Computed values

Lu₁₀CuAu (I4/mmm, no. 139), uniaxial strain ε = +1.2% along [001] / SOGGA / mean atomic volume: 25.2 A^3/atom
MoPt (Pmma) / rVV10 / E_f: -0.30 eV atom⁻¹
ordered In₀.₂Ga₀.₈Sb (I4̄m2, no. 119) / optB88-vdW / E_f: -0.13 eV atom⁻¹
Se2F (C2/m) / rVV10 / E_f: -0.63 eV atom⁻¹
spinel magnesium orthogermanate, uniaxial strain ε = -3% along [001] / HSE / mean atomic volume: 9.9 A^3/atom; vs experiment: unstrained Mg2GeO4 (Fd-3m): volume = 10.01 Å³/atom (diffraction)
Pb3GeSi6 (R3m) / PET-OMat-S (machine-learned potential) / polycrystalline shear modulus in the Voigt-Reuss-Hill approximation: 26.23 GPa / VRH-averaged elastic modulus E: 66.99 GPa / elastic stiffness constant C11: 86.43 GPa / elastic stiffness constant C12: 33.06 GPa / elastic stiffness constant C13: 28.05 GPa / elastic stiffness constant C33: 99.66 GPa
Ir4CuAl3 (P4/mmm) / HSE12s / D(E) averaged from about 0.2 eV below to about 0.2 eV above EF: 0.197 states/eV per atom
NaAlS₂ (R3̄m, no. 166) / r²SCAN / κl,avg (300 K): 6.334 W/m·K / lattice thermal conductivity κ⊥ (normal to c) at 300 K: 7.912 W/m·K / κL along the c axis at 300 K: 3.177 W/m·K / isotopically pure lattice thermal conductivity κ_pure at 300 K, averaged over x, y and z: 6.364 W/m·K
Hf₃PbO₈ (Immm, no. 71), biaxially strained by -2% in the (001) plane / r²SCAN / lattice constant a: 6.400 Å / lattice constant b: 6.736 Å / lattice parameter c: 6.970 Å / theoretical density: 9.624 g/cm³ / ⟨dNN⟩: 2.068 Å / shortest Hf–X distance (X in the first shell): 2.056 Å
lithium orthoniobate (I4/mmm, no. 139) / HISS+SOC / calculated E_gap: 3.33 eV
MgHfIr2 (Fm-3m) / AM05 (remark: without LO-TO splitting) / ω_max(Γ): 319 cm-1
In₂Al₅As₄Bi₃ (R3m, no. 160), uniaxial strain ε = -0.8% along [11̄00] / r²SCAN / lowest Γ-point phonon frequency excluding acoustic modes (imaginary reported as negative): 17.57 cm-1
HfTiIr2 (Imma) / optB88-vdW / E_f: -0.93 eV atom⁻¹
Ni₃In (P6₃/mmc, no. 194) / WC / net magnetization: 0.13 μ_B/atom
hcp Ru (P63/mmc), +3% uniaxial strain along [0001], other dimensions held / N12 / lowest Γ-point phonon frequency excluding acoustic modes (imaginary reported as negative): 178.7 cm-1
Ga₅NAs₄ (I4̄m2, no. 119) / PET-MAD-S 1.6 (machine-learned potential) (remark: without LO-TO splitting) / ω_max(Γ): 464 cm-1